Computed values

According to r2SCAN0, LiCa<sub>7</sub>Te<sub>8</sub>F<sub>48</sub> [I4mm, no. 107] has a calculated electronic band gap of 2.96 eV. According to G0W0 with spin-orbit coupling, As<sub>2</sub>S<sub>3</sub> [P6<sub>3</sub>cm, no. 185] has a calculated electronic band gap of 2.68 eV. Measurements on As2S3 (amorphous) find an optical gap of 2.4 eV (optical absorption and photoconductivity). According to HSE06, TeO<sub>3</sub> [Im-3, no. 204] has a calculated electronic band gap of 2.76 eV. Experiment gives TeO3 (R-3c) an optical gap of 3.1 eV (at an unstated temperature, by diffuse reflectance). At the r2SCAN level, PdB [Cmcm] shows a calculated electronic band gap of 0.00 eV.